Calculated properties

Within DFT-r2SCAN, WTiP₂ in P3̄m1, trigonal is found to have a density of states within about 0.2 eV of the Fermi level of 0.419 states/eV per atom, a mean Fermi velocity of 3.350 10⁵ m/s, a resistivity times mean free path, ρλ (mean over directions) of 18.39 10⁻¹⁶ Ω m², a resistivity times mean free path, ρλ (in the basal plane) of 16.35 10⁻¹⁶ Ω m² and a resistivity times mean free path, ρλ (along c) of 24.46 10⁻¹⁶ Ω m². In experiments on unstrained Nb (Im-3m), the plasma energy is 7.91 eV (from infrared Drude fit, optical), the plasma energy is 7.21 eV (from infrared Drude fit, optical) and the product of resistivity and mean free path is 3.7 10⁻¹⁶ Ω m² (the empirical constant of Goodman and Kuhn). bcc Nb (+2% biaxial strain parallel to (001), zero out-of-plane strain) was studied in DFT-r2SCAN, where its density of states within about 0.2 eV of the Fermi level equals 1.544 states/eV per atom, its mean Fermi velocity equals 5.477 10⁵ m/s, its Drude plasma energy (mean over directions) equals 8.884 eV, its Drude plasma energy (in the basal plane) equals 8.826 eV, its Drude plasma energy (along c) equals 8.998 eV and its resistivity times mean free path, ρλ (mean over directions) equals 4.114 10⁻¹⁶ Ω m². Within r²SCAN+rVV10, Co₂TaMg in P4/mmm, tetragonal (+1.6% biaxial strain parallel to (001)) is found to have a density of states within about 0.2 eV of the Fermi level of 0.487 states/eV per atom, a mean Fermi velocity of 3.858 10⁵ m/s, a spin polarisation near the Fermi level of 34.11 %, a largest spin moment on one atom of 1.023 μB, an energy relative to the unstrained cell of 7.276 meV/atom and a mean in-plane stress, positive in tension of 5.091 GPa. W₄TaMo in Cmmm, orthorhombic was studied in DFT-r2SCAN, where its density of states within about 0.2 eV of the Fermi level equals 0.364 states/eV per atom, its Drude plasma energy (mean over directions) equals 6.690 eV and its resistivity times mean free path, ρλ (mean over directions) equals 10.18 10⁻¹⁶ Ω m². Al₂InNAs₂ in Cm, monoclinic was studied in DFT (LDA), where its density of states within about 0.2 eV of the Fermi level equals 0.080 states/eV per atom. Within HISS, InAuLi₂ in F4̄3m, cubic is found to have a density of states within about 0.2 eV of the Fermi level of 0.262 states/eV per atom and a mean Fermi velocity of 12.50 10⁵ m/s. Within DFT (LDA), ordered Sn₀.₅Ge₁.₅C in P3m1, trigonal (+1.6% biaxial strain parallel to (0001)) is found to have a density of states within about 0.2 eV of the Fermi level of 0.113 states/eV per atom. Within rev-vdW-DF2, PdNiAgSn in I-4m2 (on the lattice of PdNiCuSn) is found to have a density of states within about 0.2 eV of the Fermi level of 0.466 states/eV per atom, a mean Fermi velocity of 6.395 10⁵ m/s and a largest spin moment on one atom of 0.000 μB. Ni₂YbSi₂ in I4/mmm, tetragonal (+1.5% biaxial strain parallel to (100), zero out-of-plane strain) was studied in DFT-HSE06, where its density of states within about 0.2 eV of the Fermi level equals 0.484 states/eV per atom, its energy relative to the unstrained cell equals 5.363 meV/atom and its mean in-plane stress, positive in tension equals 3.773 GPa. Within HSE03, InAg in P63/mmc is found to have a density of states within about 0.2 eV of the Fermi level of 0.419 states/eV per atom and a mean Fermi velocity of 10.97 10⁵ m/s. Within SG4, InRhCuHf in F4̄3m, cubic is found to have a density of states within about 0.2 eV of the Fermi level of 0.600 states/eV per atom, a mean Fermi velocity of 4.231 10⁵ m/s, a Drude plasma energy (mean over directions) of 4.270 eV and a resistivity times mean free path, ρλ (mean over directions) of 12.16 10⁻¹⁶ Ω m². Within HISS, AgPtLu₂ in P4/mmm, tetragonal is found to have a density of states within about 0.2 eV of the Fermi level of 0.439 states/eV per atom and a mean Fermi velocity of 8.118 10⁵ m/s.